Ca-Ir-Pd compound CaIrPd in Imma; HISS; theoretical bandgap energy: 0.00 eV
C6F15P in R-3, at 6 GPa; rVV10; theoretical bandgap energy: 4.48 eV
lithium calcium silver chloride (LiCa2AgCl6) in R3; hybrid DFT (HSE06); theoretical bandgap energy: 5.27 eV
C5OsSe5 in C2/c, lattice fixed to that of C5FeSe5; GW (G₀W₀@r²SCAN); theoretical bandgap energy: 1.99 eV
vanadium monoselenide in P63/mmc, ε_biax = -1.2% in the (10-10) plane; hybrid DFT (HSE06) (remark: not the ground state; doubtful); theoretical bandgap energy: 0.96 eV
PdZrMoSe6 in P3m1; hybrid DFT (HSE06); theoretical bandgap energy: 0.00 eV
GeBi2Se2Te2 in R-3m, at 6 GPa; DFT (LDA); theoretical bandgap energy: 0.00 eV
Ba-Pt-Fe-Zn compound Ba2PtFeZn6 in Fm-3m; MGGAC; theoretical bandgap energy: 0.00 eV
In3Al2P3Sb2 in Imm2, +1% uniaxial strain along [100], other dimensions held; DFT-PBEsol; theoretical bandgap energy: 0.39 eV
zirconium platinum sulfide (ZrPtS4) in P2/c; HSE03+SOC; theoretical bandgap energy: 1.72 eV
U3Si in Pm-3m; r²SCAN-L; theoretical bandgap energy: 0.00 eV [measured: U3Si (I4/mcm): band gap = 0 eV (metallic, no gap)]
L12 AuCu3 in Pm-3m, shear strain of +3.6% between the [001] and [110] directions; DFT-PBEsol; theoretical bandgap energy: 0.00 eV [measured: unstrained AuCu3 (Pm-3m): band gap = 0 eV (a metal, no gap)]
C3H7NO2 in P-1; HSE06+D3; theoretical bandgap energy: 7.40 eV
ordered In0.5Ga0.5B2As3 in Cm, uniaxially strained by -3% along [001], zero transverse strain; DFT-PBEsol; theoretical bandgap energy: 0.00 eV
Ca4SbSe2Cl in I4/mmm; DFT (LDA); theoretical bandgap energy: 1.15 eV
barium iridium platinum sulfide (Ba2IrPtS6) in Fm-3m; HSEsol; theoretical bandgap energy: 0.00 eV
Y2Co5P2 in P4/mmm, +3% biaxial strain in the (001) plane, other dimensions held; hybrid DFT (HSE06); theoretical bandgap energy: 0.00 eV
C6H4Br2S in P21/c; rVV10; theoretical bandgap energy: 2.48 eV
carbon diselenide in Cmce, at 3 GPa; HLE17; theoretical bandgap energy: 1.55 eV
Ni3GeS4 in Pmm2; DFT-PBEsol; theoretical bandgap energy: 0.00 eV
C11H17NSe3 in P1; evGW@r²SCAN; theoretical bandgap energy: 5.80 eV
C8H9NO in P-1; GW (G₀W₀@r²SCAN); theoretical bandgap energy: 5.98 eV
Mg-Y-Au compound MgYAu2 in Amm2; hybrid DFT (HSE06); theoretical bandgap energy: 0.00 eV
ZnAl4As4S in R3m; hybrid DFT (HSE06); theoretical bandgap energy: 2.20 eV
ordered Hf0.5Ti0.5Br3 in P-31m; PBEsol+DMFT; theoretical bandgap energy: 0.00 eV
cubic lead scandium niobate in Fm-3m; DFT (r2SCAN); theoretical bandgap energy: 3.07 eV [measured: Pb2ScNbO6 (alloy, Pm-3m): band gap = 3.2 eV (optical absorption edge)]
Ag5FCl4 in I4/mmm; DFT-PBEsol; theoretical bandgap energy: 0.20 eV
Ca6MoWO12 in R-3, +3% uniaxial strain along [11-20]; r²SCAN0; theoretical bandgap energy: 5.11 eV
hafnium tantalum bismuth arsenide (Hf3TaBi2As2) in P3m1, lattice fixed to that of Hf3ZrBi2As2; HSEsol; theoretical bandgap energy: 0.00 eV
sodium scandium ruthenium hydride (NaScRuH6) in F-43m, lattice fixed to that of NaLaRuH6; SCAN+rVV10; theoretical bandgap energy: 2.48 eV
yttrium tantalum germanide (YTaGe) in P4/nmm; DFT-PBEsol; theoretical bandgap energy: 0.00 eV
Ba-Zn-Sn compound Ba2ZnSn in Imm2; hybrid DFT (HSE06); theoretical bandgap energy: 0.00 eV